First-principles data

Q: What does r2SCAN+rVV10 give for tetragonal PbBi2O4Br2 in No. 139?
A: The atomic volume is 18.1 Å³/atom.

Q: What does DFT (r2SCAN) give for tetragonal CsNp2O7 in No. 129?
A: The atomic volume is 18.5 Å³/atom.

Task: estimate the DFT-PBE result for cubic spinel lithium manganese oxide.
Answer: atomic volume 10.2 Å³/atom
Experiment gives it a volume of 10.00 Å³/atom (diffraction).

Task: estimate the DFT-PBE result for hexagonal YRh5 in No. 191.
Answer: atomic volume 17.0 Å³/atom
In experiments on it, the volume is 16.38 Å³/atom (diffraction).

Task: estimate the DFT (r2SCAN) result for rhombohedral NiCu4Al8 in No. 166.
Answer: atomic volume 14.6 Å³/atom

Q: What does DFT (r2SCAN) give for tetragonal Cu4TiS4 in No. 121?
A: The atomic volume is 17.8 Å³/atom.

Q: What does r2SCAN+rVV10 give for hexagonal Ni3S2Br2 in No. 186?
A: The atomic volume is 17.6 Å³/atom.

Q: What does DFT (r2SCAN) give for hexagonal WOs2Rh2 in No. 194?
A: The atomic volume is 14.2 Å³/atom.

Task: estimate the r2SCAN+rVV10 result for orthorhombic EuBiSb in No. 63.
Answer: atomic volume 29.9 Å³/atom

Task: estimate the r2SCAN+rVV10 result for trigonal Rb2Ni4O8(CO3) in No. 156.
Answer: atomic volume 15.0 Å³/atom

Q: What does r2SCAN+U give for cubic cobalt(II) oxide in No. 223?
A: The atomic volume is 14.6 Å³/atom.
Experimentally, CoO (Fm-3m) has a volume of 9.71 Å³/atom (diffraction).

Task: estimate the DFT (r2SCAN) result for triclinic Ra2BaUO6 in No. 2.
Answer: atomic volume 21.1 Å³/atom

Q: What does DFT (r2SCAN) give for orthorhombic Sr2IrSi5 in No. 38?
A: The atomic volume is 19.9 Å³/atom.

Task: estimate the DFT (r2SCAN) result for rhombohedral Cr2V3Se6 in No. 146.
Answer: atomic volume 19.1 Å³/atom

Task: estimate the r2SCAN+rVV10 result for hexagonal RbPaSe3 in No. 194.
Answer: atomic volume 34.2 Å³/atom

Task: estimate the DFT-PBE result for orthorhombic LaPd2Zn in No. 63.
Answer: atomic volume 20.0 Å³/atom